At the r2SCAN meta-GGA level, rhombohedral GdTi3Ni3Sn4 in No. 160 shows a cell volume per atom of 19.6 Å3/atom.
Measurements on Rb2O (antifluorite, Fm-3m) find a formation enthalpy of -330 kJ/mol (298 K). At the r²SCAN+rVV10 level, orthorhombic Rb2O in No. 62 shows a ΔE_f of -1.12 eV per atom.
According to r2SCAN meta-GGA, rhombohedral EuCdPH in No. 166 has a cell volume per atom of 20.3 Å3/atom.
At the r2SCAN meta-GGA level, trigonal Sr2SbAs in No. 157 shows a theoretical electronic band gap of 0.10 eV.
At the HSE06 hybrid DFT level, SrSiS3 in P212121 shows a theoretical minimum direct band gap of 4.46 eV.
At the r²SCANh level, tetragonal Mg3ZnS4 in No. 121 shows a theoretical minimum direct band gap of 4.33 eV, a density of 2.53 g/cm3 and a ΔE vs. competing phases of 33 meV/atom.
According to r2SCAN meta-GGA, cubic KNaPd2H6 in No. 225 has a magnetic moment per atom of 0.00 Bohr magnetons per atom.
At the r²SCAN+U level, monoclinic MnScCl6 in No. 5 shows a ΔE_f of -1.82 eV per atom.
At the r²SCAN+U level, monoclinic K2MnPdCl6 in No. 14 shows a density of 3.09 g/cm3 and a ΔE vs. competing phases of 19 meV/atom.
At the DFT (PBEsol) level, Mn3Ni4Al in I4/mmm shows a theoretical electronic band gap of 0.00 eV.
When Cu3NbS4 (P-43m) is measured, the volume is 20.80 Å³/atom (294 K, diffraction). According to the RPA on the volume (on PBEsol's orbitals), sulvanite Cu3NbS4 in P-43m has a V_0 (RPA) of 20.64 Å3/atom.
At the r²SCAN+rVV10 level, orthorhombic CsKS3 in No. 36 shows a cell volume per atom of 29.8 Å3/atom.
According to r²SCAN+U, Ca2CoZr2O7 in C2/c has a ΔE_f of -3.16 eV per atom.
According to r2SCAN meta-GGA, orthorhombic Ca3Cu3ZnAl in No. 36 has a theoretical electronic band gap of 0.00 eV.
According to PBEsol+DMFT at 600 K, tetragonal CoSbO4 in No. 109 (double counting: following, kelvin: 600) has a percentage of magnetic-ion-derived states at the poorer edge of the DMFT gap E_g, reported as 0 if E_g is zero or set by a wide band of 0.0 %.
According to HSE06+D3, trigonal ZrOS in No. 156 has a magnetic moment per atom of 0.00 Bohr magnetons per atom.
In experiments on CuI (γ, F-43m), the band gap is 3.1 eV (direct). At the HSE06 hybrid DFT level, CuI in Pm shows a theoretical electronic band gap of 1.87 eV.
According to r²SCAN+U, orthorhombic LaNdFe2O6 in No. 26 (remark: 4f levels left out) has a theoretical minimum direct band gap of 2.70 eV.
When CaB2O4 (calciborite, Pccn) is measured, the density is 2.87 g/cm³ (single crystal, X-ray density, X-ray diffraction). At the r2SCAN meta-GGA level, CaB2O4 in C2 shows a density of 3.27 g/cm3 and a cohesion energy of 6.58 eV per atom.
According to r²SCAN linear response, mean field, tetragonal RbCoAlAs2 in No. 131 has a mean-field Néel temperature T_N from linear-response theory of 399 K.
According to r²SCAN+rVV10, AgAuIn2Te4 in P-42m has an incompressibility of 28 GPa.
According to r2SCAN meta-GGA, tetragonal Ca2Ge2Bi in No. 127 has a theoretical electronic band gap of 0.00 eV.
According to r2SCAN meta-GGA, tetragonal Co2Ni3Zn5 in No. 123 has a theoretical electronic band gap of 0.00 eV.
At the r²SCAN+U level, monoclinic FeNbO4 in No. 13 shows a ΔE_f of -2.47 eV per atom.
At the r2SCAN meta-GGA level, cubic TiH in No. 225 shows a magnetic moment per atom of 0.00 Bohr magnetons per atom.
In experiments on DyAsO4 (I41/amd), the volume is 13.10 Å³/atom (diffraction). At the DFT (PBE) level, xenotime-type DyAsO4 shows a cell volume per atom of 13.5 Å3/atom.
At the r2SCAN meta-GGA level, orthorhombic perovskite SrNbO3 shows an ε_p of occupied O states of -6.12 eV.
According to r²SCAN+U, monoclinic Ni9O8F2 in No. 12 has a cell volume per atom of 9.8 Å3/atom.
At the r2SCAN meta-GGA level, KSrBiF6 in P3 shows a high-frequency dielectric constant ε_∞ (r2SCAN) of 2.53.
According to HSE06 hybrid DFT, monoclinic K2Sn2Se5 in No. 15 has a theoretical minimum direct band gap of 1.85 eV.
At the HSE06 hybrid DFT level, monoclinic Ra2ThO4 in No. 14 shows a theoretical electronic band gap of 4.07 eV.
At the r²SCAN+rVV10 level, triclinic V2(SO4)3 in No. 1 shows a density of 2.82 g/cm3 and a cohesion energy of 4.90 eV per atom.